{"formula": "LiYS2", "sg": "I-42d", "xc": "PET-OMat-S (machine-learned potential)", "elastic constant C44 [GPa]": 12.62, "Poisson's ratio (Hill average)": 0.396}
{"formula": "barium trisulfide", "sg": "Aea2", "xc": "PBEsol", "remark": "doubtful", "mean electronic relative permittivity": 5.416, "long-wavelength refractive index (mean over directions)": 2.327}
{"formula": "Y2In3Al3", "sg": "Pmmm", "xc": "LDA", "formation energy [eV per atom]": -0.47}
{"formula": "ZnSe", "sg": "R3m", "xc": "mBJ", "calculated smallest direct gap [eV]": 2.735, "experiment": "ZnSe (cubic, F-43m): band gap = 2.67 eV (300 K)"}
{"formula": "Sr2CdO2Br2", "sg": "C2/m", "xc": "WC", "elastic Debye temperature [K]": 225.2}
{"formula": "SnPtS4", "sg": "P3m1", "case": "m/n superlattice, m = 1, n = 1", "xc": "rev-vdW-DF2", "mean lattice thermal conductivity at 300 K [W/(m K)]": 28.53, "lattice thermal conductivity across the c axis at 300 K [W/(m K)]": 42.25, "lattice thermal conductivity along the c axis at 300 K [W/(m K)]": 1.073, "mean lattice thermal conductivity at 300 K with a single isotope of each element [W/(m K)]": 29.32}
{"formula": "Lu4Cu4O4SSe3", "sg": "P4mm", "xc": "PBEsol", "remark": "doubtful", "mean electronic relative permittivity": 8.280, "mean lattice thermal conductivity at 300 K [W/(m K)]": 1.983, "lattice thermal conductivity across the c axis at 300 K [W/(m K)]": 2.632, "lattice thermal conductivity along the c axis at 300 K [W/(m K)]": 0.685, "mean lattice thermal conductivity at 300 K with a single isotope of each element [W/(m K)]": 1.992, "long-wavelength refractive index (mean over directions)": 2.878}
{"formula": "Zr2Ir3Cd2", "sg": "R-3m", "case": "+1.2% uniaxial strain along [1-100]", "xc": "r2SCAN", "volume [Å³ per atom]": 18.9}
{"formula": "ZrTiTe4", "sg": "P2/m", "xc": "HSE06+D3(BJ)", "density of states within about 0.2 eV of the Fermi level [states/eV per atom]": 0.228}
{"formula": "MgScIrCu", "sg": "F-43m", "xc": "vdW-DF", "calculated band gap [eV]": 0.00}
{"formula": "LaHfSbO6", "sg": "P312", "xc": "r2SCAN", "lowest optical phonon at the zone centre (negative if imaginary) [cm⁻¹]": 98.35, "mean electronic relative permittivity": 3.814, "long-wavelength refractive index (mean over directions)": 1.953, "birefringence (extraordinary less ordinary index)": -0.122}
{"formula": "Cd5OSe4", "sg": "I-4m2", "xc": "HSE06", "calculated band gap [eV]": 1.26}
{"formula": "niobium arsenide", "sg": "I4_1md", "xc": "LDA", "volume [Å³ per atom]": 16.8, "experiment": "volume = 17.39 Å³/atom (diffraction)"}
{"formula": "ZrTi2CuCd2", "sg": "I4/mmm", "case": "on the lattice of ZrTi2CuIn2", "xc": "PBEsol", "magnetic moment [μB per atom]": 0.12}
{"formula": "TiVBr6", "sg": "P-31m", "xc": "r2SCAN+D3(BJ)", "volume [Å³ per atom]": 28.3}
{"formula": "LaHfNbO6", "sg": "P-31c", "xc": "r2SCAN", "hole mass (harmonic mean over directions) [m_e]": 1.898}
{"formula": "BeMg3Te2S2", "sg": "Cm", "xc": "PBEsol", "static dielectric constant": 9.7}
{"formula": "In3AlAs2Sb2", "sg": "P3m1", "xc": "PBEsol", "bulk modulus [GPa]": 50}
{"formula": "CsRbSn2O3", "sg": "R-3m", "case": "at a pressure of 4.5 GPa", "xc": "HSE06", "calculated band gap [eV]": 1.35}
{"formula": "TaHfW4Mo2", "sg": "P-4m2", "xc": "r2SCAN+D3(BJ)", "density of states within about 0.2 eV of the Fermi level [states/eV per atom]": 0.545}
{"formula": "KTaAs2", "sg": "I-42d", "xc": "GW (G0W0 from PBEsol)", "calculated smallest direct gap [eV]": 1.264}
{"formula": "LiNbOsSi", "sg": "F-43m", "xc": "N12", "remark": "doubtful: the gap is so narrow that the bands may be inverted", "electron effective mass [electron masses]": 0.32}
{"formula": "PdCuZn2", "sg": "Fm-3m", "xc": "GAM", "remark": "without LO-TO splitting", "highest zone-center phonon [cm⁻¹]": 206}
{"formula": "WO3", "sg": "P-421m", "case": "-2.25% biaxial strain in the (100) plane, other dimensions held", "xc": "HSE06", "remark": "without LO-TO splitting", "highest zone-center phonon [cm⁻¹]": 1094}